Computed values

PBE predicts that Ta4MoWCo2 [P4/mmm, No. 123] (+2.25% isotropic strain within the (110) plane) has a strain component in the direction normal to (110) of -1.869 %.
PET-OMAD-S (machine-learned potential) gives ordered Sn0.25Ge0.375Si0.375 [P3m1, No. 156] (under 2 GPa) a lowest optical phonon frequency at Γ (imaginary shown as negative) of 22.13 cm^-1.
LDA predicts that C54 niobium disilicide [Fddd, No. 70] has a D(EF) of 0.331 states/eV per atom.
PET-OMat-S (machine-learned potential) predicts that Nb3Ti2Ge3 [P6_3/mcm, No. 193] has a ΔEf of -0.59 eV atom⁻¹.
TPSS predicts that calcite-type TiBO3 [R-3c] has a DOS within ~0.2 eV of EF of 0.609 states/eV per atom, a spin polarization near the Fermi level of 100 % and a maximum atom-resolved spin moment of 0.931 Bohr magnetons.
PBE predicts that CrPtSi [Pnma, No. 62] has a magnetic moment per atom of 0.00 μB/atom.
revPBE gives orthorhombic tridymite (silicon(IV) oxide) [C222_1, No. 20] (+4.5% strain applied along the [010] axis) an atomic volume of 16.6 Å³ per atom. Measurements on unstrained SiO2 (C2221) find a volume of 15.08 Å³/atom (diffraction).
MACE-MPA-0 (machine-learned potential) predicts that titanium orthosilicate [F-43m, No. 216] has a GH of 26.73 GPa, an E_VRH of 73.94 GPa, an elastic stiffness constant C11 of 127.2 GPa, an elastic stiffness constant C12 of 94.16 GPa, an elastic stiffness constant C44 of 36.92 GPa and a ν_VRH of 0.383.
PBE predicts that aluminium nitride [Fm-3m, No. 225] (remark: doubtful: it includes the strain energy of another functional's geometry) has an energy relative to wurtzite of 130.5 meV atom⁻¹.
optB86b-vdW predicts that ordered Ta0.6Nb0.4N [Amm2, No. 38] (remark: doubtful: it includes the strain energy of another functional's geometry) has a ΔEf of -1.34 eV atom⁻¹.
PBE gives MgZn2O3 [Cm, No. 8] a relative energy E_rel (reference: Imm2 ordering) of 0.664 meV atom⁻¹.
PBE predicts that Na2CuGe2O6 [P2_1/c, No. 14] has an atomic volume of 14.9 Å³ per atom.
PBE gives an atomically thin sheet of ordered InSe0.5S0.5 (both in-plane lattice constants changed by -1.5%) a ΔE vs. the undeformed cell of 3.323 meV atom⁻¹ and an average in-plane stress σ2D (+ tensile, − compressive) of -1.097 N/m.
PBEsol gives YLuAlN3 [Imm2] (at 4 GPa) a directionally averaged hole effective mass (harmonic mean) of 0.403 m₀.
GFN1-xTB (tight binding) gives ordered In0.625Ga0.375N [P-4, No. 81] (+1% (001) biaxial strain, out-of-plane dimension fixed) a ΔE vs. the undeformed cell of 1.768 meV atom⁻¹ and an average in-plane stress (tensile positive) of 1.796 GPa.
SevenNet-l3i5 (machine-learned potential) predicts that NiAg [R-3m, No. 166] (+1.5% strain applied along the [0001] axis) has a ΔE vs. the undeformed cell of 1.618 meV atom⁻¹ and a stress along the uniaxial loading direction (positive for tension) of 2.329 GPa.
PBE predicts that VNi4Ga [P63mc] has a cell length a of 4.686 Å and a lattice parameter c of 7.579 Å.
PBE predicts that Sc2InGaO6 [R3, No. 146] (-1.5% isotropic strain within the (10-10) plane) (remark: doubtful) has a directionally averaged hole effective mass (harmonic mean) of 1.981 m₀.
PBE predicts that zinc-blende Si0.5Ge0.5 (remark: doubtful: it includes the strain energy of another functional's geometry) has an energy per atom referenced to the P3m1 structure of 1.60 meV atom⁻¹.
HSE06 predicts that ScGaAlInO6 [R3, No. 146] (-0.75% strain applied along the [0001] axis) has a computed direct band gap of 5.107 eV.
PET-MAD-S 1.6+D3(BJ) (machine-learned potential) gives β-gallium monoselenide [P6_3/mmc, No. 194] (-0.75% isotropic strain within the (0001) plane) a ΔE vs. the undeformed cell of 1.063 meV atom⁻¹ and an average in-plane stress (tensile positive) of -0.948 GPa.
PBE gives CdZn5O6 [Cm] (-1.5% biaxial strain in the (010) plane) a computed band-gap energy of 0.46 eV.
rev-vdW-DF2 predicts that rock-salt germanium(II) selenide [Fm-3m, No. 225] has a ΔEf of -0.25 eV atom⁻¹. When GeSe (Pnma) is measured, the formation enthalpy is -50.3 kJ/mol (298.15 K, fluorine combustion calorimetry).
GW (G₀W₀@PBEsol) predicts that ordered Ge0.25Si0.75 [R3m, No. 160] has a computed band-gap energy of 1.01 eV.
PET-MAD-S 1.6 (machine-learned potential) gives palladium monosulfide [P6_3/mmc, No. 194] a ΔEf of -0.28 eV atom⁻¹. In the lab, PdS (P42/m) shows a formation enthalpy of -75 kJ/mol (298 K, thermochemical tables).
PBE+D3 gives defect chalcopyrite zinc gallium sulfide [I-4, No. 82] a computed band-gap energy of 2.30 eV.
PBEsol gives CaMg4Nd [F-43m, No. 216] (remark: not the ground state) a ΔEf of -0.09 eV atom⁻¹.
SevenNet-l3i5 (machine-learned potential) predicts that ordered GaAs0.5Sb0.5 [P3m1, No. 156] has an incompressibility of 44 GPa.
r2SCAN+D3(BJ) gives Bi3SbTe6 [Pm, No. 6] (+1.2% strain applied along the [100] axis) a ΔE vs. the undeformed cell of 0.792 meV atom⁻¹ and a stress along the uniaxial loading direction (positive for tension) of 0.618 GPa.
PBE gives LaAgPbSb [P4/nmm, No. 129] (+4.5% (110) biaxial strain, out-of-plane dimension fixed) an average distance from each atom to its closest neighbor of 3.172 Å, a smallest first-neighbour distance of silver of 2.971 Å and a longest Ag bond length in the first coordination shell of 3.647 Å.
GLLB-SC gives Ge2SSe [P21/c] a directionally averaged hole effective mass (harmonic mean) of 1.074 m₀.
HSEsol predicts that ordered Ge0.75Si0.25 [R3m, No. 160] (remark: doubtful: the step to a band edge, which was taken from another method's bands, may not hold here) has a computed direct band gap of 0.997 eV.